{"formula": "hexagonal Au2Ta", "sg": "#191", "xc": "PET-MAD-S 1.6 (machine-learned potential)", "atomic volume [Å^3/atom]": 17.1}
{"formula": "orthorhombic AuLaTe2", "sg": "#58", "xc": "SevenNet-l3i5 (machine-learned potential)", "remark": "doubtful: it relaxed to a cell whose proportions differ from the given one's by over 8%", "atomic volume [Å^3/atom]": 35.8}
{"formula": "cubic Rh3W", "sg": "#221", "xc": "r2SCAN meta-GGA", "calculated density [g/cc]": 14.52, "average nearest-neighbour interatomic distance [Å]": 2.711, "lattice parameter a [Å]": 3.834, "⟨dNN⟩ (W site, 12-fold coordination) [Å]": 2.711}
{"formula": "tetragonal Ru2BaBGe2", "sg": "#123", "xc": "SOGGA", "DOS within ~0.2 eV of EF [states/eV per atom]": 0.392}
{"formula": "tetragonal ordered In0.75Ga0.25Sb", "sg": "#115", "xc": "DFT (PBEsol)", "heat of formation [eV per atom]": -0.07}
{"formula": "tetragonal GaInSbP", "sg": "#129", "xc": "r2SCAN meta-GGA", "calculated density [g/cc]": 6.119, "average nearest-neighbour interatomic distance [Å]": 2.690, "lattice parameter a [Å]": 5.609, "unit cell dimension c [Å]": 5.819, "⟨dNN⟩ (P site, 10-fold coordination) [Å]": 3.183}
{"formula": "orthorhombic Zr3NbN4", "sg": "#47", "case": "lattice parameters set to HfZr3N4 values", "xc": "r2SCAN meta-GGA", "DOS within ~0.2 eV of EF [states/eV per atom]": 0.361}
{"formula": "rhombohedral Au8OF6", "sg": "#148", "xc": "r2SCAN meta-GGA", "remark": "doubtful: two programs disagree under PBEsol", "average nearest-neighbour interatomic distance [Å]": 2.153, "unit cell dimension c [Å]": 9.889, "⟨dNN⟩ (O site, 6-fold coordination) [Å]": 2.248}
{"formula": "tetragonal FeNbV2", "sg": "#123", "xc": "DFT (PBEsol)", "net spin moment [Bohr magnetons per atom]": 0.07}
{"formula": "orthorhombic ordered Hg0.25Zn0.75Te", "sg": "#38", "xc": "HSE06 hybrid DFT", "lowest q = 0 optical phonon frequency ν_opt (minus sign if imaginary) [cm⁻¹]": 26.36}
{"formula": "trigonal IrTeBr", "sg": "#156", "xc": "r2SCAN+rVV10", "atomic volume [Å^3/atom]": 25.7}
{"formula": "cubic SnRhZrLi", "sg": "#216", "xc": "DFT (PBEsol)", "atomic volume [Å^3/atom]": 16.4}
{"formula": "tetragonal SnCdCu2Se4", "sg": "#121", "case": "lattice parameters set to Cu2ZnSnSe4 values", "xc": "HISS", "computed lowest direct band-gap energy E_dir [eV]": 1.177, "experiment": "unstrained SnCdCu2Se4 (I-42m): band gap 0.98 eV"}
{"formula": "monoclinic In2GaScS6", "sg": "#6", "xc": "DFT (PBEsol)", "ε(0)": 12.8}
{"formula": "hexagonal Ir3Ru", "sg": "#187", "xc": "DFT (PBEsol)", "atomic volume [Å^3/atom]": 13.9}
{"formula": "tetragonal Ti2YN3", "sg": "#139", "case": "lattice parameters set to YZr2N3 values", "xc": "MS0", "DOS within ~0.2 eV of EF [states/eV per atom]": 0.433}
{"formula": "GdInAl3", "sg": "I4mm", "xc": "DFT (PBEsol)", "remark": "not the ground state", "atomic volume [Å^3/atom]": 21.1}
{"formula": "monoclinic SnPb5Te6", "sg": "#12", "xc": "r2SCAN+rVV10", "heat of formation [eV per atom]": -0.46}
{"formula": "orthorhombic Pd2AuAgSr2Si4", "sg": "#21", "xc": "MS1", "atomic volume [Å^3/atom]": 19.1}
{"formula": "tetragonal RhTa", "sg": "#123", "case": "lattice parameters set to TaPt values", "xc": "DFT (PBEsol)", "remark": "without LO-TO splitting", "highest-frequency Γ mode without LO–TO splitting [cm⁻¹]": 174}
{"formula": "tetragonal PtBaN", "sg": "#131", "xc": "DFT (PBEsol)", "lowest q = 0 optical phonon frequency ν_opt (minus sign if imaginary) [cm⁻¹]": 56.15}
{"formula": "Mg2Cd3ZnS6", "sg": "C222", "xc": "HSE06 hybrid DFT", "computed band gap [eV]": 2.95}
{"formula": "orthorhombic GaIn4PAs4", "sg": "#44", "case": "-2.4% [010] uniaxial strain", "xc": "BEEF-vdW", "strain-induced change in total energy [meV/atom]": 3.858, "uniaxial stress σ (positive in tension) [GPa]": -1.836}
{"formula": "triclinic AgN2Te", "sg": "#2", "xc": "r2SCAN+D3(BJ)", "heat of formation [eV per atom]": 0.07}